DFT results

| Formula | Space group | observed | Method | Result |
|---|---|---|---|---|
| BN | P63mc | BN (hexagonal (layered), P63/mmc): smallest direct gap = 6.42 eV (film, 300 K, photocurrent excitation spectroscopy) | r2SCAN+D4 | calculated least direct gap 8.21 eV |
| BaTcO3 | Pm-3m, #221 | - | HSE06 | calculated least direct gap 2.75 eV |
| BiCuO2 | C2/c, #15 | - | r2SCAN | calculated least direct gap 1.48 eV |
| K2Sn2O3 | R32, #155 | - | HSE06 | calculated least direct gap 1.68 eV; calculated band gap with spin-orbit coupling 1.56 eV |
| Ca5Cd2O7 | R-3m, #166 | - | HSE06 | calculated least direct gap 4.08 eV; calculated band gap with spin-orbit coupling 4.07 eV |
| SbAsSe3 | Pnma, #62 | - | HSE06+D3 | calculated least direct gap 0.91 eV; calculated band gap with spin-orbit coupling 0.82 eV; density 5.97 g/cm³; energy above competing phases 10 meV/atom |
| ordered Ge0.5Si0.5Se2 | I-4, #82 | - | HSE06 | calculated least direct gap 3.07 eV |
| ordered In0.25Al0.75P | Pmn21, #31 | - | HSE06 | calculated least direct gap 2.59 eV |